* ordered In0.8Al0.2As (space group I-4m2, tetragonal), under uniaxial strain of -2.4% in the [100] direction, other dimensions fixed: GGA-PBEsol strain energy per atom 5.428 meV/atom, uniaxial stress σ (positive in tension) -2.603 GPa
* NaLi2S3 (space group Amm2, orthorhombic): GGA-PBEsol average volume per atom 18.4 Å^3/atom
* NaYBi6 (space group P4/mmm): revPBE (remark: doubtful: it relaxed to a cell whose proportions differ from the given one's by over 8%) density of electronic states g(E) within roughly 0.2 eV on either side of the Fermi level 0.503 states/eV per atom
* CrVTe4 (space group P2/m, monoclinic): LDA (remark: doubtful: it includes the strain energy of another functional's geometry) E_form -0.13 eV per atom
* GaIn3PSb2As (space group Pm): GGA-PBEsol calculated band-gap energy 0.00 eV
* KNiP3O9 (space group R3, rhombohedral), ε_biax = -0.75% in the (11-20) plane: CHGNet 0.3.0 (machine-learned potential) strain energy per atom 0.271 meV/atom, mean in-plane stress σ∥ (positive = tensile) -0.406 GPa
* Li3AgCl3Br (space group I4mm, tetragonal), ε_[110] = -1%, uniaxial: PBE+D3 strain energy per atom 0.261 meV/atom, uniaxial stress σ (positive in tension) -0.424 GPa
* rock-salt LiBr (space group Fm-3m), at 0.5 GPa: r²SCAN (remark: doubtful) directional harmonic mean hole mass ⟨1/mh*⟩⁻¹ 0.904 m0
* Au4PbSnP4 (space group Amm2, orthorhombic), ε_biax = -0.75% in the (001) plane: GGA-PBE unit-cell edge length a 11.23 Å, b lattice parameter 3.258 Å, unit-cell parameter c 11.55 Å, density 9.720 g/cm³, mean distance to the closest neighbouring atom 2.405 Å, shortest Pb–neighbor distance in the first coordination shell 2.926 Å
* Sr4Nb2O9 (space group P-3m1, trigonal): GGA-PBE average volume per atom 15.7 Å^3/atom
* PbSi3Ge4 (space group Pmm2, orthorhombic): GGA-PBEsol density 5.182 g/cm³, mean distance to the closest neighbouring atom 2.433 Å, unit-cell edge length a 4.019 Å, b lattice parameter 8.081 Å, unit-cell parameter c 5.743 Å, average of the 4 shortest interatomic distances from the Pb site 2.664 Å
* SnSeTe, 2D slab: GGA-PBEsol density of electronic states g(E) within roughly 0.2 eV on either side of the Fermi level 0.736 states/eV per atom
* ZnMgFeH6 (space group F-43m, cubic): mBJ (remark: doubtful) directional harmonic mean hole mass ⟨1/mh*⟩⁻¹ 8.359 m0
* Sc2Pd3Al3 (space group P-4m2, tetragonal), ε_biax = +0.75% in the (001) plane: r²SCAN average volume per atom 16.5 Å^3/atom
* ordered ZrSi0.5Ge0.5 (space group Pmmm, orthorhombic): GGA-PBE (remark: without LO-TO splitting) highest-frequency Γ mode without LO–TO splitting 316 1/cm
* fluorite-type cobalt disilicide, ε_biax = -2% in the (001) plane: vdW-DF average volume per atom 13.3 Å^3/atom; vs lab value: unstrained CoSi2 (Fm-3m): volume = 12.87 Å³/atom (diffraction)